First-principles data

Q: What does PBEsol give for Sn2SiGe3 (P3m1)?
A: The unit cell dimension a is 4.188 Å, the c lattice constant is 10.29 Å, the ρ is 5.136 g/cm^3, the mean nearest-neighbour distance is 2.519 Å and the minimum pair distance r_min (H atoms omitted) is 2.401 Å.

Q: What does r2SCAN give for ZrBeB (P6̄m2)?
A: The unit cell dimension a is 3.412 Å and the c lattice constant is 3.497 Å.

Task: estimate the PBE result for Hf at the Ti position (Hf_Ti) in O3-TiNaO₂ (25% Hf).
Answer: unit cell dimension a 3.046 Å, c lattice constant 16.72 Å, average bond length at the dopant site (6 nearest neighbors) 2.123 Å and volume change per atom 3.980 %

Q: What does LDA give for Se at the B position (Se_B) (site 2 of 3) in YB₄ (P4/mbm) (1 in 32)?
A: The unit cell dimension a is 7.066 Å, the c lattice constant is 4.075 Å, the average bond length at the dopant site (5 nearest neighbors) is 2.053 Å and the volume change per atom is 4.453 %.

Task: estimate the PBE result for Al₂LaGe₂ (P3̄m1).
Answer: unit cell dimension a 4.339 Å, c lattice constant 7.017 Å, ρ 4.907 g/cm^3, mean nearest-neighbour distance 2.697 Å and shortest interatomic distance 2.586 Å
Measurements on it find a = 4.297, c = 7.013 Å (diffraction).

Q: What does PBEsol give for TaWMo (I4mm)?
A: The unit cell dimension a is 3.176 Å, the c lattice constant is 9.583 Å, the ρ is 15.83 g/cm^3, the mean nearest-neighbour distance is 2.732 Å and the shortest interatomic distance is 2.714 Å.

Q: What does PBEsol give for a (101̄0) surface slab of Pd (about 9 Å thick)?
A: The unit cell dimension a is 2.719 Å, the lattice parameter b is 4.565 Å, the mean nearest-neighbour distance is 2.657 Å and the geometric thickness (center to center of the outermost atoms) is 6.941 Å.

Q: What does PBEsol give for BiY₂O₂ (I4/mmm)?
A: The unit cell dimension a is 3.837 Å, the c lattice constant is 13.35 Å, the ρ is 7.078 g/cm^3, the mean nearest-neighbour distance is 2.471 Å and the shortest interatomic distance is 2.209 Å.
Experimentally, BiY2O2 (I4/mmm) has a = 3.872, c = 13.235 Å (ThCr2Si2 type, polycrystal, nominal O content x = 1.4, reductive, powder XRD Rietveld).

Q: What does PBE give for InScY₂N₄ (Cm)?
A: The unit cell dimension a is 11.14 Å, the lattice parameter b is 3.377 Å, the c lattice constant is 5.839 Å, the ρ is 6.028 g/cm^3, the mean nearest-neighbour distance is 2.316 Å and the β (conventional cell) is 99.17 degrees.

Q: What does PBE+D3(BJ) give for ordered Hf₀.₈Zr₀.₂S₂ (C2/m)?
A: The unit cell dimension a is 21.97 Å, the lattice parameter b is 3.607 Å, the c lattice constant is 8.488 Å, the ρ is 5.777 g/cm^3, the mean nearest-neighbour distance is 2.536 Å and the β (conventional cell) is 105.8 degrees.

Q: What does PBE give for Mg at the Ga position (Mg_Ga) (next to 1 As and 3 Sb) in Ga₃AsSb₂ (P3m1) (1 in 12)?
A: The unit cell dimension a is 4.280 Å, the c lattice constant is 10.65 Å, the average bond length at the dopant site (4 nearest neighbors) is 2.707 Å and the volume change per atom is 0.813 %.

Q: What does PBE give for F at the O position (F_O) (next to 2 Al and 2 Sc) in AlScO₃ (R32) (1 in 24)?
A: The unit cell dimension a is 5.123 Å, the c lattice constant is 13.70 Å, the average bond length at the dopant site (4 nearest neighbors) is 2.159 Å and the volume change per atom is 0.679 %.

Q: What does PBE give for ZnSe?
A: The unit cell dimension a is 5.739 Å.
Experimentally, it has a = 5.66 Å (cF8).

Task: estimate the PBEsol result for Zr at the Ta position (Zr_Ta) in TaHf₃C₄ (P4/mmm) (1 in 4).
Answer: unit cell dimension a 3.237 Å, c lattice constant 9.142 Å, average bond length at the dopant site (6 nearest neighbors) 2.317 Å and volume change per atom 0.997 %

Q: What does PBEsol give for NaGeNO (Pca21)?
A: The unit cell dimension a is 5.616 Å, the lattice parameter b is 7.430 Å, the c lattice constant is 5.050 Å, the ρ is 3.960 g/cm^3, the mean nearest-neighbour distance is 1.912 Å and the shortest interatomic distance is 1.751 Å.

Task: estimate the PBEsol result for Pt4GeSi3 (Pm).
Answer: unit cell dimension a 5.619 Å, lattice parameter b 3.633 Å and c lattice constant 5.964 Å